ordered Hf₀.₅Zr₀.₅O₂ (space group P2₁), (001) surface, 5.3 Å film by PBE → surface energy γ 1.97 J m⁻²
CdHg4Se4Te (space group Imm2), (010) surface, 4.5 Å film by PET-MAD-S 1.6+D3(BJ) (machine-learned potential) → surface energy γ 0.29 J m⁻²
TaFeN₂ (space group P6̄m2), (112̄0) surface, 5.9 Å film by PBE → theoretical band gap E_g 0.00 eV
ordered In₀.₈Al₀.₂As (space group Cm), (010) surface, 6.5 Å film by r²SCAN → electron affinity 4.50 eV
CeTe, (001) film, about 12 Å thick, with S for the outermost Te by PBEsol → magnetization M 0.59 μ_B/atom
CsK3Cl4 (space group Pm-3m) by PBE → static ε_r 7.0
WGeSi (space group I4mm), neutral tungsten-on-germanium antisite, 27-atom cell, from the pure elements by PBEsol → defect formation energy 2.87 eV
Cs4SnPb3F12 (space group Im-3m) by PBEsol → hole effective mass m_h* harmonically averaged over directions 0.295 m_0
LiAuO (space group Cmme), neutral O vacancy, 24-atom cell by PBEsol → mean radial displacement of the defect's first coordination shell (positive outward) -0.193 Å, max. displacement of host atoms 0.360 Å
NbTi₂N₃ (space group I4/mmm), neutral nitrogen vacancy defect (next to 4 Nb and 2 Ti), 30-atom cell by PBEsol → mean radial displacement of the defect's first coordination shell (positive outward) -0.050 Å, max. displacement of host atoms 0.075 Å
LiHS (space group Pmc2₁), neutral lithium interstitial, 24-atom cell, from the pure elements by PBEsol → defect formation energy 0.57 eV
diamond cubic Si (space group Fd-3m), Al substituting for Si, 1.85% Al by HSE06 → theoretical widest band gap in the vicinity of the Fermi level 0.876 eV, theoretical HOMO-LUMO gap 0.000 eV, net μ_spin per cell 1 μ_B, highest spin magnetic moment among all atomic sites 0.028 μ_B [measured: undoped Si (adamantine, Fd-3m): band gap = 1.12 eV (300 K)]
Pb2CdAs2 (space group Cmc21), (100) surface, 9.0 Å film by PBE → theoretical direct band gap 0.384 eV
ordered Sn₀.₂₅Si₀.₇₅O₂ (space group Pmmm), silver dopant on a silicon site (site 1 of 3), 1 in 9 by LDA (remark: doubtful: it includes the strain energy of another functional's geometry) → energy of substitution 10.73 eV
GaFe₃N (space group Pm3̄m) by PBE (remark: doubtful) → density of states within about 0.4 eV of the Fermi energy 1.174 states/eV per atom
GeBrI (space group P3m1), neutral Br vacancy, 27-atom cell by rev-vdW-DF2 → mean radial displacement of the defect's first coordination shell (positive outward) -0.169 Å, max. displacement of host atoms 0.218 Å
WNbS₄ (space group Cm), two-dimensional crystal, 1 layer by PBE → density of states within about 0.2 eV of the Fermi energy 0.454 states/eV per atom
BiNbK₂O₆ (space group Fm3̄m), tantalum dopant on a niobium site, 1 in 4 by PET-MAD-S 1.6 (machine-learned potential) → energy of substitution -0.78 eV
gamma′-Co₃Ti by SevenNet-l3i5 (machine-learned potential) → V/N 11.7 Å3/atom [measured: volume = 11.38 Å³/atom (diffraction)]
NaPt3B (space group P6/mmm), neutral H interstitial, 30-atom cell by r2SCAN+D3(BJ)-ATM → density of states within about 0.4 eV of the Fermi energy 0.262 states/eV per atom
rutile GeO₂, neutral hydrogen interstitial, 24-atom cell, O-rich by r2SCAN+rVV10 (remark: doubtful: it includes the strain energy of another functional's geometry) → defect formation energy 2.33 eV
alpha-CsSO₂F (space group Pnma), (010) surface, 9.5 Å film by PBEsol → electron affinity 2.29 eV
NaCl-type SrS, (110) surface, 16.9 Å film by PBEsol → surface energy γ 0.90 J m⁻²
WMo3 (space group Cmmm), (010) surface, 6.7 Å film by PET-MAD-S 1.6 (machine-learned potential) → surface energy γ 3.14 J m⁻²